DFT results

Compound & Symmetry & Case & Method & Remark & Result & measured \\
\hline
Ta8Nb8InSe7 & P4mm & (001) surface, slab: large & RPBE & relaxed again to a c axis 29% longer than its try's & adsorption energy of atomic hydrogen at the GGA-RPBE level 0.24 eV; adsorption energy of atomic nitrogen at the GGA-RPBE level -1.29 eV; ΔE_H* − ΔE_N* (RPBE) 1.53 eV & - \\
ordered GaSb0.25As0.25P0.5 & Pmn21 & - & r2SCAN+rVV10 & - & net magnetization 0.00 μ_B/atom & - \\
BaCuInS3 & Cm & - & r2SCAN+rVV10 & - & atomic volume 24.2 Å³/atom & - \\
Tm3Ni6Ge2 & Im-3m & compare: mixture & BEEF-vdW against the same mixture relaxed again & - & BEEF-vdW decomposition energy ΔEd (compound minus competing-phase mixture) 15 meV atom⁻¹ & - \\
MgNiGe2O6 & C2/c & (130)-oriented surface & r²SCAN & - & surface energy γ 1.10 J/m^2 & - \\
Pd9Si2 & Pnma & - & r²SCAN & - & net magnetization 0.00 μ_B/atom & - \\
Ta4GeC3 & P63/mmc & - & PBEsol & - & mass per unit volume 13.88 g/cc; energy relative to competing phases 16 meV atom⁻¹; density of states at the Fermi level 0.38 per eV per atom & - \\
Sc18Hf4Zn41 & P3 & - & r²SCAN & - & E-modulus 141 GPa & - \\
CdB2O4 & P63 & - & HSE06 & - & calculated direct gap Eg^dir 5.40 eV; mass per unit volume 5.38 g/cc; energy relative to competing phases 25 meV atom⁻¹ & - \\
Sc27GeN24 & P3m1 & - & r²SCAN & - & atomic volume 12.2 Å³/atom & - \\
Na4P2Se6 & P1 & - & r2SCAN+rVV10 & - & ΔHf -0.84 eV atom⁻¹ & - \\
Sr3Ga2SnGe3O14 & P321 & - & r²SCAN & - & net magnetization 0.00 μ_B/atom & - \\
Sr2NiTaO6 & I4/m & - & HSE06 & - & calculated direct gap Eg^dir 1.43 eV & - \\
Pb12O17 & P2/m & - & r²SCAN & - & calculated energy band gap 1.08 eV & - \\
CaCuSb & P63/mmc & - & r²SCAN & - & modulus of rigidity (G) 39 GPa; E-modulus 96 GPa & - \\
V3Co2B4 & Immm & - & r²SCAN & - & ΔHf -0.63 eV atom⁻¹ & - \\
Y5Ir2O12 & C2/m & (11-2)-oriented surface & r²SCAN & - & molecular CH4 adsorption energy (DFT, r2SCAN) -0.21 eV & - \\
BaZnAl4Si2 & P4/mmm & - & r²SCAN & - & bulk modulus 56 GPa & - \\
Ba2HoInTe5 & Cmc21 & - & r2SCAN+rVV10 & - & ΔHf -1.56 eV atom⁻¹ & - \\
Cr3Si5B & Cmcm & - & r²SCAN & - & largest atomic magnetic moment 1.24 μB; magnetisation μ0M 0.00 T; absolute value of the spin polarization at EF 0.00 %; energy gain of the FM state over the most stable alternative spin configuration -22 meV per magnetic atom & - \\
CsNaBiS2 & Pc & - & r2SCAN+rVV10 & - & modulus of rigidity (G) 8 GPa; E-modulus 20 GPa & - \\
Ni6O5 & P4/mmm & - & r²SCAN & - & ΔHf -1.01 eV atom⁻¹ & - \\
Ba35PtO36 & Amm2 & - & r2SCAN0 & - & mass per unit volume 6.38 g/cc; energy relative to competing phases 42 meV atom⁻¹ & - \\
BaAg2SiTe4 & I-42m & - & r2SCAN+rVV10 & - & mass per unit volume 5.88 g/cc; energy relative to competing phases 16 meV atom⁻¹; E_coh per atom 3.54 eV atom⁻¹ & - \\
ZnIn2SiN4 & Pmn21 & - & r²SCAN & - & atomic volume 12.8 Å³/atom & - \\
SmPt2Ge2 & P4/nmm & (101)-oriented surface & r²SCAN & - & surface energy γ 1.20 J/m^2 & - \\
Ir2HfIn & I4/mmm & (112) surface & r²SCAN & - & surface energy γ 1.73 J/m^2 & - \\
CaZn(CO3)2 & P-4n2 & - & PBE0 & - & calculated energy band gap 6.49 eV & - \\
Zn21NiIn2Te24 & Pm & - & r²SCAN & - & ΔHf -0.52 eV atom⁻¹ & - \\
Ba8V15TcO40(SeO3)8 & Pm & - & r²SCAN & - & atomic volume 14.2 Å³/atom & - \\
AlP & P63 & - & r²SCAN & - & electronic contribution to the dielectric constant from r2SCAN 7.19 & AlP (F-43m): electronic permittivity 7.54 \\
Cs16Ag7BiIn8Cl48 & Fm-3m & - & r²SCAN & - & ΔHf -1.67 eV atom⁻¹ & - \\